DFT-PBEsol run on Cs4Cl3F [No. 221] finished: Debye characteristic temperature from elastic data = 140.8 K
DFT (r2SCAN) run on AgCuAl [No. 156] finished: Debye characteristic temperature from elastic data = 309.6 K
DFT-PBEsol run on rutile germanium(IV) oxide, Pnnm starting model finished: Debye characteristic temperature from elastic data = 723.9 K; vs experiment: Debye temperature = 870 K (tetragonal)
DFT-PBEsol run on HfMoN [P3m1] finished: Debye characteristic temperature from elastic data = 458.0 K
PET-OMAD-S (machine-learned potential) run on Al3N2P [No. 44] finished: Debye characteristic temperature from elastic data = 744.3 K
DFT-PBE run on TiMo2 [No. 139] finished: Debye characteristic temperature from elastic data = 426.2 K
DFT-PBEsol run on tungsten monoboride [No. 187] finished: Debye characteristic temperature from elastic data = 366.9 K; vs experiment: WB (I41/amd): Debye temperature = 391 K (calorimetric, low-temperature specific heat)
DFT-PBEsol run on AgNiSn2 [No. 164] finished: Debye characteristic temperature from elastic data = 259.3 K
DFT-PBEsol run on alpha-molybdenum diboride, at the lattice parameters of NbB2 finished: Debye characteristic temperature from elastic data = 690.5 K; vs experiment: unstrained MoB2 (phase not stated): Debye temperature = 534 K (calorimetric, low-temperature heat capacity)
DFT-PBEsol run on hcp Y [P63/mmc], at 2 GPa finished: Debye characteristic temperature from elastic data = 248.7 K; vs experiment: Y (P63/mmc) at ambient pressure: Debye temperature = 256 K (calorimetric)
PET-OMAD-S (machine-learned potential) run on BeHgS2 [No. 115] finished: Debye characteristic temperature from elastic data = 286.6 K
DFT-PBE run on CsCl-type YCu finished: Debye characteristic temperature from elastic data = 291.0 K; vs experiment: YCu (Pnma): Debye temperature = 260 K (calorimetric, calorimetry 2-80 K)